{"formula": "ScTaO4", "sg": "Cmc21", "case": "at 15 GPa", "xc": "PBEsol", "volume [Å³/atom]": 11.2}
{"formula": "CuIn2Se3Br", "sg": "P1", "case": "-1% uniaxial strain along [100]", "xc": "PBE", "volume [Å³/atom]": 29.3}
{"formula": "cotunnite-type CaH2", "sg": "Pnma", "xc": "vdW-DF-C09", "volume [Å³/atom]": 11.5, "experimental value": "volume = 12.25 Å³/atom (150 K, diffraction)"}
{"formula": "CuAu-ordered InGaSb2", "sg": "P-4m2", "case": "+1.2% uniaxial strain along [100]", "xc": "MACE-MPA-0 (machine-learned potential)", "volume [Å³/atom]": 33.0}
{"formula": "TaW3C2", "sg": "P63/mmc", "case": "-2.25% biaxial strain in the (10-10) plane", "xc": "PBEsol", "volume [Å³/atom]": 12.5}
{"formula": "TaNbP2", "sg": "Imm2", "case": "-2.4% biaxial strain in the (010) plane", "xc": "PBE", "volume [Å³/atom]": 15.5}
{"formula": "D023 TiAl3", "sg": "I4/mmm", "xc": "optB88-vdW", "volume [Å³/atom]": 15.8}
{"formula": "Mo6PbS8", "sg": "R-3", "xc": "PBE", "volume [Å³/atom]": 19.2, "experimental value": "volume = 18.63 Å³/atom (diffraction)"}
{"formula": "RuNi3Ge3Si", "sg": "Pm", "case": "+1.2% biaxial strain in the (001) plane", "xc": "SevenNet-0 (machine-learned potential)", "remark": "doubtful: it relaxed to a cell whose proportions differ from the given one's by over 8%", "volume [Å³/atom]": 13.7}
{"formula": "Ti4C3", "sg": "R-3m", "case": "-1.5% biaxial strain in the (10-10) plane", "xc": "GFN1-xTB (tight binding)", "remark": "doubtful: it relaxed to a cell whose proportions differ from the given one's by over 8%", "volume [Å³/atom]": 12.4}
{"formula": "Pb2HfZrO6", "sg": "P4/mmm", "case": "at 16 GPa", "xc": "MACE-MPA-0 (machine-learned potential)", "volume [Å³/atom]": 13.5}
{"formula": "K2RbBiCl6", "sg": "Fm-3m", "xc": "r2SCAN", "volume [Å³/atom]": 38.0}